Computed values

With GFN1-xTB (tight binding), we obtain for SnPbGe2Si16 (Pm) (+4.5% biaxial strain in the (001) plane, other dimensions held) (remark: doubtful: the gap is so narrow that the bands may be crossed or inverted) a calculated direct band gap of 0.067 eV.
Calculations on In2GaAlO6 (R3) (+1.6% biaxial strain in the (0001) plane) with PBE0@PBE yield a calculated direct band gap of 4.138 eV.
With HSE06@PBE, we obtain for Sr6CN2Te (P4/mmm) a calculated direct band gap of 0.747 eV.
With PBE+D3(BJ)+SOC, we obtain for ceria (CeO2) (Fm-3m) (+2% axial strain in the [110] direction) a calculated direct band gap of 1.804 eV. Experiment gives unstrained CeO2 (cubic fluorite, Fm-3m) a smallest direct gap of 3.27 eV (powder, UV-vis absorption).